DFT results

Ba2SbSiAs (space group #11) / r2SCAN / ΔEf -0.93 eV per atom
BaPtIrSi2 (space group I-4m2) / MACE-MPA-0 (machine-learned potential) (remark: doubtful: it relaxed to a cell whose proportions differ from the given one's by over 8%) / bulk modulus 64 GPa
wolframite InTaO4 (space group #13), -1% isotropic strain within the (010) plane / mBJ / harmonic mean of the directional hole effective masses 2.386 m₀
Co2ZrSi2 (space group #139), -1.5% isotropic strain within the (100) plane / r2SCAN / unit-cell edge length c 9.456 angstrom / mass per unit volume 6.761 g cm⁻³ / mean nearest-neighbour distance 2.336 angstrom / shortest Co–neighbor distance in the first coordination shell 2.202 angstrom / distance from Co to its farthest first-shell neighbor 2.223 angstrom / lattice strain Δd/d0 of the (100) planes 1.130 %
LuWO4 (space group #65) / r2SCAN / volume per atom 12.5 Å³/atom
LaClAt2 (space group #160), +2% isotropic strain within the (0001) plane / N12-SX / calculated band gap Eg 2.78 eV
Gd3YCd12 (space group P-6m2) / PBEsol / magnetization M 1.37 μB per atom
ordered Ba0.5Sr0.5TiO3 (space group #225) / r2SCAN / ΔEf -3.45 eV per atom
PbBi2Te2Se2 (space group #10), uniaxial ε_[100] = +3%, ε⊥ = 0 / N12-SX / calculated minimum direct band gap 0.933 eV
Ru3Ir2PdNi6 (space group #25) / HSEsol / average DOS within approximately ±0.4 eV of the Fermi level 0.920 states/eV per atom
SiCl4 (space group I-43m), at 1 GPa / TASK / harmonic mean of the directional hole effective masses 2.057 m₀ / median optical transition energy 12.75 eV
Cr2AuN (space group #59) / PBEsol (remark: not the ground state; doubtful) / average DOS within approximately ±0.2 eV of the Fermi level 0.833 states/eV per atom
PdPt2Sb2 (space group #166), uniaxial [11-20] strain of +2% / revTPSS / average DOS within approximately ±0.2 eV of the Fermi level 0.367 states/eV per atom
Al3VC2P2 (space group P-3m1), on the lattice of Ti3VC2P2 / HSEsol / calculated band gap Eg 0.00 eV
Ge2Te (space group Cmcm), on the lattice of Si2Te / r2SCAN+rVV10 / average DOS within approximately ±0.2 eV of the Fermi level 0.168 states/eV per atom
Ta3O8 (space group #51), uniaxial [010] strain of -0.75% / LDA / average DOS within approximately ±0.4 eV of the Fermi level 0.390 states/eV per atom
Sr2ZrNbO6 (space group #12) / PBEsol (remark: without LO-TO splitting) / ω_max(Γ) 764 cm^-1
BaSrAl4Ge4 (space group Cmmm) / r2SCAN (remark: doubtful: it relaxed to a cell whose proportions differ from the given one's by over 8%) / volume per atom 23.1 Å³/atom
ordered BaSn0.5Ge0.5O3 (space group #123), +1.2% isotropic strain within the (001) plane / PBEsol / average DOS within approximately ±0.2 eV of the Fermi level 0.153 states/eV per atom / strain energy 3.330 meV atom⁻¹ / average in-plane stress (tensile positive) 3.533 GPa
BaSnS3 (space group Cmcm) / r2SCAN / mass per unit volume 4.712 g cm⁻³ / mean nearest-neighbour distance 2.702 angstrom / unit cell dimension a 3.885 angstrom / lattice constant b 13.13 angstrom / unit-cell edge length c 9.734 angstrom / mean distance between the barium site and the 8 closest atoms 3.204 angstrom; vs observed: BaSnS3 (monoclinic): density = 4.14 g/cm³ (experimental)
La2Pt2Pd2P3 (space group #119) / PET-MAD-S 1.6 (machine-learned potential) / ΔEf -1.23 eV per atom
Mn2Ti2CSi2 (space group #139) / r2SCAN (remark: doubtful; without LO-TO splitting) / ω_max(Γ) 803 cm^-1
Na2LaYS4 (space group #119) / MVS (remark: doubtful) / harmonic mean of the directional hole effective masses 1.316 m₀
Br3F (space group #36), at p = 6 GPa / optPBE-vdW / electron effective mass m* 0.35 m₀
CoCuIn (space group #107), at p = 8 GPa / PBEsol / volume per atom 13.0 Å³/atom
FePd2PtNi4 (space group #47) / v2-sregTM / calculated band gap Eg 0.00 eV
Rh3Tl4 (space group #166) / PBEsol / calculated band gap Eg 0.00 eV
RbMgAuTe2 (space group #67) / HSE06 / calculated band gap Eg 2.84 eV
Zr3InN2 (space group #194) / r2SCAN / volume per atom 15.6 Å³/atom
La2Zr2O7 pyrochlore, +2% isotropic strain within the (001) plane / CHGNet 0.3.0 (machine-learned potential) / strain energy 7.979 meV atom⁻¹ / average in-plane stress (tensile positive) 4.343 GPa
NbMo (space group #221) / r2SCAN / volume per atom 16.7 Å³/atom
SrIn2O4 (space group R-3m) / rev-vdW-DF2 / volume per atom 16.1 Å³/atom; vs observed: SrIn2O4 (Pnma): volume = 13.10 Å³/atom (diffraction)